Calculated properties

wurtzite lithium fluoride by PBE (remark: without LO-TO splitting) -> highest zone-center phonon frequency 525 cm-1; vs experimental value: LiF (Fm-3m): highest zone-centre phonon 305.2 cm⁻¹
C15 CaAl2, +1% equibiaxial strain in (001) by PBEsol -> density 2.460 g/cm³, mean distance to the nearest neighbour 2.971 Å, shortest distance from Ca to its first shell of neighbours 3.285 Å, longest distance from Ca to its first shell of neighbours 3.455 Å, strain normal to the (001) plane -0.430 %; vs experimental value: unstrained CaAl2 (Fd-3m): density 2.405 g/cm³ (X-ray density)
Co1 Ni3 Si8 in Pm-3m, +1% (001) biaxial strain, out-of-plane dimension fixed by PBE (remark: doubtful) -> density of states within about 0.4 eV of the Fermi level 0.200 states/eV per atom
Fe3 Li2 O8 Te1 in P63mc, at 4.5 gigapascals by r2SCAN -> largest spin moment on one atom 4.025 μB
O24 Sn11 V1 in Pmm2 by CHGNet 0.3.0 (machine-learned potential) -> volume 12 Å³/atom
cadmium metastannate in C2/m by SevenNet-l3i5 (machine-learned potential) (remark: without LO-TO splitting) -> highest zone-center phonon frequency 618 cm-1
Ge3 Se3 Sn2 Te2 in R3m, +2.4% axial strain in the [010] direction by PET-OMAD-S (machine-learned potential) -> energy relative to the unstrained cell 1.934 meV/atom, uniaxial stress, positive in tension 1.046 GPa
Ga4AlPAs4 in R3m by SevenNet-0+D3(BJ) (machine-learned potential) -> shear modulus (Hill average) 28.61 GPa, Young's modulus (Hill average) 75.45 GPa, elastic constant C11 110.4 GPa, elastic constant C12 50.35 GPa, elastic constant C13 45.87 GPa, elastic constant C33 118.7 GPa
hcp cobalt, at 10 gigapascals by PBEsol -> net magnetic moment 1.5 μB/atom; vs experimental value: Co (P63/mmc) at ambient pressure: saturation moment per atom 1.72 μB (single crystal, Magnetization curves down to 2.4 K)
MnP-type palladium monogermanide in Pnma by PBE -> density of states within about 0.4 eV of the Fermi level 0.297 states/eV per atom
Hf1 Se4 Sn1 in P-3m1 by HSE06 -> calculated band gap 0.9 eV
As2 Ba1 Cd1 Sr1 in P3m1 by r2SCAN (remark: doubtful: it includes the strain energy of another functional's geometry) -> formation energy -1.0 eV/atom
Al4 Cd1 Mg1 O8 in F-43m, lattice fixed to that of MgZnAl4O8 by PBE -> mean distance to the nearest neighbour 1.924 Å, mean distance from the Cd site to its 4 nearest neighbours 2.051 Å
Nb2 O8 V1 W1 in Cmm2 by PBEsol -> density of states within about 0.4 eV of the Fermi level 0.390 states/eV per atom, spin polarisation near the Fermi level 14.42 %, largest spin moment on one atom 1.225 μB
lanthanum yttrium sulfide in P3m1, +1.2% axial strain in the [0001] direction by GW (G₀W₀@PBE) -> calculated smallest direct gap 3.288 eV; vs experimental value: unstrained LaYS3 (P21/m): band gap 2.0 eV (at an unstated temperature)
FeNiCdPb in P4mm by PET-OMat-S (machine-learned potential) -> formation energy 0.4 eV/atom
1T-SnSSe by PBE0@PBE -> calculated smallest direct gap 2.581 eV
Ga1 N4 Sc2 Y1 in Cm by revTPSS -> calculated band gap 0.6 eV
FeCu3 in P4/mmm, +1.2% biaxial strain in the (001) plane by PBEsol -> calculated band gap 0.0 eV
Ir2 Ru1 in P-3m1 by TPSS -> density of states within about 0.2 eV of the Fermi level 0.908 states/eV per atom, mean Fermi velocity 6.367 10⁵ m/s
Ba1 Ir1 O4 Sr1 in I4mm by SevenNet-0 (machine-learned potential) -> shear modulus (Hill average) 36.69 GPa, Young's modulus (Hill average) 98.91 GPa, elastic constant C11 146.7 GPa, elastic constant C12 89.64 GPa, elastic constant C13 78.86 GPa, elastic constant C33 192.5 GPa
O8 Ti3 Zr1 in P2/m by GFN1-xTB (tight binding) -> calculated smallest direct gap 1.627 eV
N2 Ti1 Zr1 in P-6m2, +0.75% equibiaxial strain in (0001) by PBEsol -> density of states within about 0.2 eV of the Fermi level 0.268 states/eV per atom, energy relative to the unstrained cell 2.018 meV/atom, mean in-plane stress, positive in tension 4.535 GPa
Mg3Zn3SSe5 in P3m1 by PBEsol -> formation energy -0.9 eV/atom